{"formula": "wurtzite aluminum phosphide", "experimental value": "AlP (F-43m): band gap = 2.49 eV", "xc": "DFT-LDA", "calculated band gap [eV]": 1.79}
{"formula": "wurtzite aluminum nitride", "sg": "P63mc", "experimental value": "AlN (F-43m): highest zone-centre phonon = 646 cm⁻¹ (film, infrared spectroscopic ellipsometry)", "xc": "DFT-LDA", "remark": "without LO-TO splitting", "highest zone-center phonon [cm⁻¹]": 730}
{"formula": "Mo3S8V", "sg": "Imm2", "case": "[100], [001] shear strain component = +1.5%", "xc": "PBE+D3(BJ)", "density of states within about 0.4 eV of the Fermi level [states/eV per atom]": 0.243, "energy relative to the unstrained cell [meV/atom]": 1.005, "shear stress [GPa]": 1.263}
{"formula": "AgAl3Ni", "sg": "P3m1", "xc": "SevenNet-0 (machine-learned potential)", "bulk modulus [GPa]": 111}
{"formula": "beta-silicon nitride", "sg": "P63/m", "case": "-1.5% equibiaxial strain in (10-10)", "xc": "PET-OMAD-S (machine-learned potential)", "energy relative to the unstrained cell [meV/atom]": 6.657, "mean in-plane stress, positive in tension [GPa]": -6.907}
{"formula": "ordered SnS0.5Se0.5", "sg": "R-3m", "xc": "GGA-PBEsol", "volume [Å³ per atom]": 25.0}
{"formula": "PbO", "sg": "Fm-3m", "xc": "SevenNet-l3i5 (machine-learned potential)", "remark": "doubtful: it includes the strain energy of another functional's geometry", "energy relative to the Pbcm structure [meV/atom]": 172.6}
{"formula": "Ta2NbAl6", "sg": "C222", "xc": "MACE-MPA-0 (machine-learned potential)", "remark": "without LO-TO splitting", "highest zone-center phonon [cm⁻¹]": 337}
{"formula": "ordered Ga0.5Al0.5Sb", "sg": "P3m1", "xc": "GGA-PBE", "density [g/cm³]": 4.687, "mean distance to the nearest neighbour [Å]": 2.692, "lattice constant a [Å]": 4.390, "lattice constant c [Å]": 7.224, "mean distance from the Sb site to its 4 nearest neighbours [Å]": 2.695}
{"formula": "N2VZr", "sg": "P-3m1", "case": "-4.5% equibiaxial strain in (0001)", "xc": "GGA-PBEsol", "lowest optical phonon at the zone centre (negative if imaginary) [cm⁻¹]": 198.8}
{"formula": "iron(III) tantalate (FeTaO4)", "sg": "F222", "xc": "r²SCAN", "magnetic moment [μB per atom]": 0.00}
{"formula": "Al3As5GaIn", "sg": "R3m", "case": "+1.5% equibiaxial strain in (0001)", "xc": "GGA-PBE", "remark": "doubtful: the gap is so narrow that the bands may be inverted", "electron effective mass [electron masses]": 0.04}